Calculations on tetragonal MgLaNS (space group #123) with WC yield a calculated lowest direct band-gap energy E<sub>dir</sub> of 0.225 eV.

With r²SCAN, we obtain for orthorhombic Ti<sub>2</sub>VMoN<sub>2</sub> (space group #44) (-3% strain along the [001] axis, no transverse cell relaxation) a mean distance to the closest neighbouring atom of 1.985 Å, a shortest bond length from Ti to its first coordination sphere of 1.999 Å and a maximum distance from Ti to its first-shell neighbors of 2.122 Å.

With BLYP, we obtain for rhombohedral Sr<sub>3</sub>In<sub>4</sub>O<sub>9</sub> (space group #146) (remark: doubtful) a m<sub>h</sub>* (harmonic average over directions) of 2.067 mₑ.

Calculations on hexagonal RbZnP (space group #187) with MACE-MPA-0+D3(BJ) (machine-learned potential) yield a bulk modulus B of 39 GPa.

Calculations on orthorhombic Ti<sub>4</sub>N<sub>3</sub> (space group #65) with HSE yield a Debye temperature from elastic constants of 719.8 K.

Calculations on rhombohedral CaLa<sub>2</sub>Ir (space group #166) with HSE yield a bulk modulus B of 25 GPa.

With HISS, we obtain for tetragonal RuSn<sub>2</sub> (space group #140) (-2% (110) biaxial strain) a volume per atom of 18.5 Å³/atom. In the lab, unstrained RuSn2 (I4/mcm) shows a volume of 19.37 Å³/atom (diffraction).

With r²SCAN+D3(BJ), we obtain for InN (sheared by +3% between the [1-100] and [0001] axes) (remark: doubtful: the gap is so narrow that the bands may be crossed or inverted) a calculated band gap of 0.06 eV. When unstrained InN (P63mc) is measured, the band gap is 0.69 eV.

With GGA-PBEsol, we obtain for LaOBr (space group P4/nmm) a calculated lowest direct band-gap energy E<sub>dir</sub> of 3.565 eV. Experiment gives it an optical gap of 5.35 eV (powder, diffuse reflectance edge).

Calculations on trigonal MgZn<sub>2</sub>Se<sub>3</sub> (space group #156) with BEEF-vdW yield an enthalpy of formation of -0.90 eV atom⁻¹.

Calculations on orthorhombic BaPb<sub>2</sub> (space group #62) with HISS (remark: doubtful: the gap is so narrow that the bands may be crossed or inverted) yield a calculated lowest direct band-gap energy E<sub>dir</sub> of 0.433 eV.

Calculations on monoclinic TaSnSi<sub>2</sub>CGe<sub>3</sub> (space group #8) with HSE yield a calculated band gap of 0.00 eV.

Calculations on hexagonal MnCuGa (space group #194) (+1.6% (11-20) biaxial strain) with HSEsol yield a N(E) within ~0.2 eV of E<sub>F</sub> of 0.315 states/eV per atom, a degree of spin polarisation around E<sub>F</sub> of -33.69 % and a highest spin magnetic moment among all atomic sites of 4.192 μB.

With MACE-MPA-0 (machine-learned potential), we obtain for FePd2Cu (space group Fmmm) a volume per atom of 13.9 Å³/atom.

With HSE, we obtain for ordered Mg0.25Cd0.75Se0.25Te0.25S0.5 (space group Amm2) an average nearest-neighbor distance around S (CN = 4) of 2.556 Å.

With GGA-PBEsol, we obtain for Hg2Cd3S4Se (space group R3m) a lowest q = 0 optical phonon frequency ν<sub>opt</sub> (minus sign if imaginary) of 20.69 cm⁻¹.

Calculations on tetragonal LiAgAl<sub>2</sub>S<sub>4</sub> (space group #82) with r²SCAN+D3(BJ) yield a lowest q = 0 optical phonon frequency ν<sub>opt</sub> (minus sign if imaginary) of 67.52 cm⁻¹, an average electronic part of the relative permittivity of 4.667, a polarization-averaged long-wavelength refractive index of 2.160 and a birefringence n<sub>∥</sub> − n<sub>⊥</sub> relative to the optic axis of -0.028.

With PBEsol on HSE06 bands with spin–orbit coupling, we obtain for trigonal Mg<sub>3</sub>ZnO<sub>4</sub> (space group #156) an electron mobility averaged over all directions at 300 K of 187.9 cm²/(V s), a 300 K electron mobility parallel to the basal plane of 208.6 cm²/(V s), a μ<sub>n</sub> (∥ c, T = 300 K) of 146.5 cm²/(V s), an electron mobility along the stress direction at 300 K of 146.5 cm²/(V s) and a mean electron mobility transverse to the applied stress at 300 K of 208.6 cm²/(V s).

Calculations on monoclinic NaLi<sub>3</sub>Cu<sub>4</sub>S<sub>4</sub> (space group #12) with PET-OMat-S+D3(BJ) (machine-learned potential) (remark: doubtful: it relaxed to a cell whose proportions differ from the given one's by over 8%) yield a bulk modulus B of 65 GPa.

Calculations on tetragonal BaIn<sub>2</sub>O<sub>4</sub> (space group #141) with rev-vdW-DF2 yield a CBM effective mass of 0.30 mₑ.

Calculations on AgCuZnSiTe4 (space group I-4) with HSE yield a CBM effective mass of 0.11 mₑ.

With vdW-DF-C09, we obtain for monoclinic La<sub>6</sub>P<sub>2</sub>SeS<sub>3</sub> (space group #5) a N(E) within ~0.4 eV of E<sub>F</sub> of 0.461 states/eV per atom.

Calculations on rhombohedral In<sub>2</sub>NAs (space group #160) with r²SCAN yield a lowest q = 0 optical phonon frequency ν<sub>opt</sub> (minus sign if imaginary) of 54.49 cm⁻¹.

With DFT-LDA, we obtain for rhombohedral InScO<sub>3</sub> (space group #161) a bulk modulus B of 190 GPa.